Simulation summary

DFT-PBE run on VZrHfSe6, free-standing 2D crystal finished: work function Φ = 5.56 eV
optB88-vdW run on VNb2HfC4 (R3m) finished: electronic density of states near the Fermi level (within about 0.2 eV) = 0.428 states/eV per atom
DFT-PBEsol run on WO3 (Pm-3m) (remark: doubtful) finished: reciprocal of the direction-averaged inverse hole effective mass = 1.691 m0
DFT-PBEsol run on Nb2Hf2Si3Ge (Pm) finished: calculated bandgap energy = 0.00 eV
DFT-PBEsol run on CoLa2O4 (I4/mmm), -1% biaxial strain parallel to (001) finished: strain perpendicular to the (001) plane = 0.859 %
PET-OMat-S (machine-learned potential) run on CoFe7 (Cmmm) (remark: without LO-TO splitting) finished: highest-frequency Γ mode without LO–TO splitting = 305 cm⁻¹
SevenNet-l3i5 (machine-learned potential) run on CoAg (Pm-3m) finished: E_form = 0.53 eV/atom
DFT-PBE run on PrCrGe3 (P63/mmc) finished: average volume per atom = 19.0 Å3/atom; vs measured: volume = 18.63 Å³/atom (295 K, diffraction)
DFT-r2SCAN run on InGa3Te2Se2 (P3m1) (remark: doubtful: the gap is so narrow that the bands may be inverted) finished: CBM effective mass = 0.07 m0
RPBE run on SnPbBa2Se6 (P4/mmm) (remark: doubtful) finished: electronic density of states near the Fermi level (within about 0.2 eV) = 0.584 states/eV per atom
DFT-PBEsol run on AlCdZr4C2 (P-6m2), +1.5% (0001) biaxial strain, out-of-plane dimension fixed finished: electronic density of states near the Fermi level (within about 0.2 eV) = 0.605 states/eV per atom
DFT-HSE06 run on wurtzite GaAs (P63mc) finished: calculated direct band gap = 1.415 eV; vs measured: GaAs (sphalerite, F-43m): band gap = 1.43 eV (at Γ)